DFT results

PBE0 run on rhombohedral CdInPTe (R3m) finished: calculated E_gap = 1.0 eV
QSGW run on MgCd2WO6 (R3), on the lattice of MgZn2WO6 finished: calculated E_gap = 4.9 eV
DD-r2SCANH run on orthorhombic Cs2SICl3Br2 (Fmm2) finished: calculated E_gap = 3.0 eV
LDA run on SiGe3N4O2 (P1) finished: calculated E_gap = 3.0 eV
HISS+SOC run on tetragonal CoNi2AgAl4 (P4/mmm) finished: calculated E_gap = 0.0 eV
MN15-L run on orthorhombic CaBaTi2O6 (Amm2) finished: calculated E_gap = 3.0 eV
HSE06 run on Sr2SeTe (R-3m) finished: calculated E_gap = 2.6 eV
PBEsol run on cubic Co2AlSi3 (Pn-3m) finished: calculated E_gap = 0.0 eV
HISS run on ScV3O4Br4 (Fmm2) finished: calculated E_gap = 3.4 eV
HSE06 run on alpha-FeSi2, -1% uniaxial strain along [001] finished: calculated E_gap = 0.0 eV [lab value: unstrained FeSi2 (β, Cmce): band gap = 0.86 eV (quasidirect)]
LDA+U run on monoclinic Mg2SnGeO6 (C2/m) finished: calculated E_gap = 2.4 eV
HSE06 run on tetragonal Zr2VRh (P4/mmm), on the lattice of Ta2VRh finished: calculated E_gap = 0.0 eV
HSEsol run on orthorhombic Ge3Se (Cmcm) finished: calculated E_gap = 0.0 eV
optB88-vdW run on monoclinic SnTiO3 (P2_1/m), +2.4% biaxial strain in the (010) plane finished: calculated E_gap = 2.1 eV [lab value: unstrained SnTiO3 (R-3): band gap = 1.82 eV (powder, diffuse reflectance)]
LDA run on rhombohedral SrGeF6 (R-3) finished: calculated E_gap = 6.1 eV
HSE06 run on orthorhombic Pd4Ge (Cmmm) finished: calculated E_gap = 0.0 eV